Computed values

Crystal & Space group & Case & Functional & Remark & Atomic volume [Å3/atom] & expt. \\
\hline
GaAl$_{2}$BN$_{4}$ & No. 82 & external pressure of 3 GPa & PBEsol & - & 9.3 & - \\
Ge$_{2}$W & No. 139 & - & LDA & - & 14.6 & - \\
Ga$_{2}$Al$_{3}$N$_{5}$ & No. 160 & - & MACE-MPA-0 (machine-learned potential) & - & 11.1 & - \\
CaScCu$_{2}$Pb$_{2}$ & No. 164 & - & PBEsol & - & 21.4 & - \\
RbRhS$_{2}$ & No. 160 & - & MS1 & - & 21.5 & - \\
CePdP & No. 194 & - & HISS & - & 20.4 & - \\
K$_{2}$CdSiO$_{4}$ & No. 82 & - & r2SCAN & - & 15.8 & - \\
LaGa$_{2}$Al$_{4}$ & No. 65 & - & LDA & - & 18.6 & - \\
CsRbHCl & No. 160 & - & PBEsol & - & 33.4 & - \\
Ba$_{2}$CuNiGe$_{6}$ & No. 38 & - & HSE06 & - & 20.7 & - \\
SrMgO$_{2}$ & No. 129 & - & SevenNet-l3i5 (machine-learned potential) & - & 14.2 & - \\
cubic boron monoarsenide & No. 216 & - & PET-OMat-S (machine-learned potential) & - & 14.0 & volume 13.63 Å³/atom (diffraction) \\
AlBP$_{2}$ & No. 156 & external pressure of 3 GPa & rSCAN & - & 15.5 & - \\
Ag$_{2}$HgSnS$_{3}$Se & No. 8 & - & HSE06 & - & 25.7 & - \\
Mo$_{2}$RhPt & No. 123 & - & r2SCAN & - & 14.9 & - \\
Pt3Cd & R-3m & - & r2SCAN & - & 16.0 & - \\
Rb$_{4}$ClBr$_{3}$ & No. 221 & - & PBEsol+D3(BJ) & - & 37.0 & - \\
B$_{2}$Se$_{2}$ClF & No. 38 & - & LDA & - & 21.5 & - \\
AcSCl & No. 216 & - & PBEsol & - & 28.1 & - \\
Mg$_{4}$S$_{3}$O$_{5}$ & No. 146 & - & PBEsol & - & 12.6 & - \\
Ba$_{2}$Sr$_{3}$Pd & No. 12 & - & HSE06 & - & 52.0 & - \\
SnSi6C & Pm & -2.25% biaxial strain in the (100) plane & r2SCAN & - & 17.9 & - \\
LaPdMnGe$_{2}$ & No. 119 & external pressure of 10 GPa & LDA & doubtful & 16.4 & - \\
Al5P4As & I-4m2 & -2.4% uniaxial strain along [100] & r2SCAN & - & 20.7 & - \\